Crystal  Symmetry  measured  Functional  K_0 [GPa]
schreibersite (triiron phosphide)  -  bulk modulus 162.4 GPa (tetragonal schreibersite-type, 300 K, single-crystal and powder XRD in diamond anvil cell)  revPBE+D3  212
trippkeite (copper(II) metaarsenite)  -  -  r2SCAN+U  38
zinc-blende ZnS  -  bulk modulus 76.5 GPa (sphalerite, isothermal)  r2SCAN+D3  82
Ti2GeC MAX phase  P63/mmc  bulk modulus 211 GPa (MAX phase)  vdW-DF-cx  167
rhombohedral praseodymium aluminate  -  -  HSE06+D3  216
layered perovskite distrontium ruthenate  #139  -  HSE  145
rock-salt SrSe  Fm-3m  bulk modulus 45.2 GPa (powder)  RPBE  37
fcc Ir  Fm-3m  bulk modulus 362 GPa  RPBE  333
alpha-Zr  P63/mmc  bulk modulus 94.9 GPa (298 K)  PBE0  100
alpha-zirconium tungstate  -  bulk modulus 104.3 GPa (0 K, resonant ultrasound)  r²SCAN  100
sodium bromate  #198  bulk modulus 30.9 GPa (single crystal, 298 K, from single-crystal elastic constants)  r2SCAN+rVV10  37
paraelectric antimony sulfoiodide  -  -  optB88-vdW  20
antiferroelectric potassium cyanide  -  KCN (NaCl type, Fm-3m): bulk modulus 14.3 GPa  BEEF-vdW  16
CsCl-type cobalt aluminide  -  bulk modulus 162 GPa (CsCl type)  vdW-DF2  162
AlB2-type titanium diboride  #191  bulk modulus 237 GPa  r2SCAN0  280
gray arsenic  -  bulk modulus 41.2 GPa (single crystal, single-crystal X-ray diffraction in helium at room temperature)  r2SCAN+D4  40